First-principles data

- orthorhombic CuInSTe (#24): GW (G0W0 from HSE06) calculated band gap 0.78 eV
- orthorhombic Sc5SbP4 (#71): optB86b-vdW calculated band gap 0.00 eV
- monoclinic Sn2Si3C3 (#6), biaxially strained by +0.5% in the (100) plane: r2SCAN calculated band gap 0.00 eV
- orthorhombic Cu3Zn5 (#65), cell parameters taken from Pt3Zn5: r²SCAN+SOC calculated band gap 0.00 eV
- hexagonal MgLu2N (#194): HSEsol calculated band gap 0.00 eV
- AlB2N3 (P63mc), -1.5% biaxial strain in the (0001) plane: DD-RSH-CAM calculated band gap 5.82 eV
- rhombohedral P2Te2S (#166): r²SCAN+D3(BJ) calculated band gap 0.47 eV
- WTlOI4 (C2/m): rVV10 calculated band gap 0.00 eV
- tetragonal Cd4SSeTe2 (#121): r²SCAN+D3(BJ) calculated band gap 0.93 eV
- rhombohedral lithium indate (#166): r2SCAN calculated band gap 3.04 eV; vs expt.: LiInO2 (tetragonal, I41/amd): band gap 4.0 eV (powder, UV-vis diffuse reflectance)
- trigonal W3VC2Si2 (#156): r2SCAN calculated band gap 0.00 eV
- cubic LuNi4Ge (#216): PBEsol+DMFT calculated band gap 0.00 eV
- Al2Se3 (Cc): HSE06 calculated band gap 2.90 eV; vs expt.: band gap 3.1 eV
- HfTe2 (C2/m): PBEsol calculated band gap 0.00 eV
- tetragonal Ti3Mo3C4N2 (#99), cell parameters taken from Ti3Ta3C4N2: HSE06 calculated band gap 0.00 eV
- orthorhombic aluminium tetraoxycarbide (#36), [010] axis strained uniaxially by +2%: HSE06 calculated band gap 5.23 eV
- RbScO2 (P63/mmc), at 4.5 GPa: GW (G0W0 from r²SCAN) calculated band gap 5.64 eV
- PtN2O2 (R-3m), at 3 GPa: rev-vdW-DF2 calculated band gap 1.61 eV
- monoclinic CaAs2 (#11): rSCAN calculated band gap 0.00 eV
- tetragonal Ca4BiSe2I (#139): TPSSh calculated band gap 1.69 eV
- orthorhombic HfTiSi2O8 (#21), -2.25% axial strain along [010] at fixed cross-section: HSE06 calculated band gap 4.07 eV
- Li2MgCdN2 (R3m): HSE06 calculated band gap 1.36 eV
- MgV2O6 (C2/m), -0.8% biaxial strain in the (001) plane: LAK (remark: doubtful: this method may have relaxed the cell to another structure than the given one) calculated band gap 3.05 eV
- trigonal CaCd2Sb2 (#164), under an applied pressure of 6 GPa: M06-HF calculated band gap 5.33 eV